DFT results

formula & symmetry & system & measured & functional & computed maximum gap around the Fermi energy [eV] & computed energy separation between the highest filled and lowest empty states [eV] \\
\hline
NaMg4LaBi4 & P2/m, No. 10 & tellurium atom occupying a bismuth lattice site (next to 2 La, 4 Mg and 1 Na), doped with 25% tellurium & - & PBEsol & 0.457 & 0.000 \\
hexagonal molybdenum ditelluride & - & with +2% equibiaxial strain applied parallel to (0001) & unstrained MoTe2 (2H (alpha), P63/mmc): band gap = 0.96 eV (77 K, scanning tunneling spectroscopy) & HSE06@PBE & 1.001 & 1.001 \\
CsGdCdTe3 & Cmcm, No. 63 & bismuth atom occupying a tellurium lattice site (3-fold site), 1/18 substitution & - & r2SCAN & 0.955 & 0.205 \\
WSSe & P-6m2 & Br substituting for Se, 1 in 8 & WSSe (P3m1): optical gap = 1.9 eV (film, 1 layer, 0 K, photoluminescence) & PBE+D3(BJ) & 0.399 & 0.000 \\